- monoclinic KClO3: r²SCANh formation energy -0.78 eV/atom; vs experiment: formation enthalpy -93.5 kcal/mol (monoclinic, 298 K)
- Dy2O3 in Ia-3: PBE0 formation energy -3.74 eV/atom; vs experiment: formation enthalpy -1863.1 kJ/mol (298 K)
- monoclinic Pr2Te4O11 in C2/c: vdW-DF2 formation energy -2.01 eV/atom
- tetragonal LaOCl in P4/nmm: LAK formation energy -3.56 eV/atom; vs experiment: formation enthalpy -1011 kJ/mol
- Mg4Nb2O9 in P-3c1: DFT (PBEsol) formation energy -2.80 eV/atom; vs experiment: formation enthalpy -4424 kJ/mol (powder, DSC heat of reaction of MgO with Nb2O5)
- orthorhombic KTiO(AsO4) in Pna21: r²SCAN+D3 formation energy -2.37 eV/atom
- melilite-type Sr2CdGe2OS6: vdW-DF2 formation energy -1.34 eV/atom
- orthorhombic BaLa2In2S7 (barium lanthanum indium sulfide) in Pbam: r²SCAN+D4 formation energy -1.85 eV/atom